Simulation summary

[DFT-HSE06] hcp Fe (P63/mmc): volume = 9.6 Å³ per atom [experiment: Fe (Im-3m): volume 11.84 Å³/atom (diffraction)]
[CHGNet 0.3.0 (machine-learned potential)] MoTaO4 (P-421m) (remark: doubtful: it relaxed to a cell whose proportions differ from the given one's by over 8%): lowest optical phonon at the zone centre (negative if imaginary) = 94.31 cm⁻¹
[DFT (LDA)] RbTlI2 (R3m): mean electron effective mass = 0.32 electron masses
[DFT-r2SCAN] ordered Sc0.5In0.25Al0.25N (P4mm), (001)-plane biaxial strain: +2.25%, cell clamped out of plane: energy relative to the unstrained cell = 14.93 meV/atom, mean in-plane stress, positive in tension = 9.356 GPa
[optB88-vdW] Hf2Ir2BiSb (P-4m2) (remark: without LO-TO splitting): highest zone-center phonon frequency = 183 cm⁻¹
[LDA (VWN)] InGeTe2 (R-3m), uniaxially strained by +1% along [1-100]: computed band gap = 0.00 eV
[DFT-PBEsol] CdGa3 (P4/mmm): elastic constant C13 = 57.37 GPa, elastic constant C33 = 63.78 GPa, elastic constant C44 = 10.00 GPa, Poisson's ratio (Hill average) = 0.444, longitudinal speed of sound in a polycrystal = 3.117 km/s, transverse speed of sound in a polycrystal = 0.991 km/s
[HSE06+D3] H3OI (R3m) (remark: doubtful: two programs disagree under rVV10): lattice constant c = 10.60 Å
[HISS] HfNi4 (I4/m): lowest optical phonon at the zone centre (negative if imaginary) = 148.2 cm⁻¹
[MACE-MPA-0+D3(BJ) (machine-learned potential)] Ba2ZnSeO6 (Fm-3m) (remark: without LO-TO splitting): highest zone-center phonon frequency = 579 cm⁻¹
[DFT-HSE06] SrPdCuGe2 (I-4m2), at a pressure of 8 GPa: volume = 17.9 Å³ per atom
[DFT-r2SCAN] GeSi8C (R3m) (remark: without LO-TO splitting): highest zone-center phonon frequency = 734 cm⁻¹